Q: What does r2SCAN+rVV10 give for Ra3Ba5Pb4 [No. 6]?
A: The formation energy is -0.7 eV/atom.

Q: What does r2SCAN+U+rVV10 give for K2MnF5 [No. 12]?
A: The formation energy is -2.9 eV/atom.

Task: estimate the DFT-PBE result for Sb2O3 [No. 67].
Answer: formation energy -1.3 eV/atom
Experimentally, Sb2O3 (cubic, Fd-3m) has a formation enthalpy of -708.8 kJ/mol, or -1.469 eV/atom (298 K).

Task: estimate the r2SCAN+rVV10 result for YCCl [No. 12].
Answer: formation energy -1.5 eV/atom

Q: What does DFT-r2SCAN give for CaZrTeO6 [No. 7]?
A: The formation energy is -2.5 eV/atom.

Task: estimate the DFT-PBE result for K2ZnO2 [No. 72].
Answer: formation energy -1.3 eV/atom

Q: What does DFT-HSE06 give for tetragonal double perovskite Ba2HoTaO6?
A: The formation energy is -3.3 eV/atom.

Task: estimate the DFT-PBE result for pyrite-type PtBi2 [No. 205].
Answer: formation energy -0.2 eV/atom

Task: estimate the DFT-r2SCAN result for Li2MgO2 [Fdd2].
Answer: formation energy -2.3 eV/atom

Q: What does DFT-r2SCAN give for La2PtGe6 [No. 65]?
A: The formation energy is -0.6 eV/atom.

Task: estimate the DFT-r2SCAN result for Be2SiO4 [No. 122].
Answer: formation energy -2.9 eV/atom
When Be2SiO4 (R-3) is measured, the formation enthalpy is -3.134 eV/atom (298 K, NIST-JANAF thermochemical tables).

Task: estimate the DFT-r2SCAN result for NaMgI3 [No. 12].
Answer: formation energy -1.3 eV/atom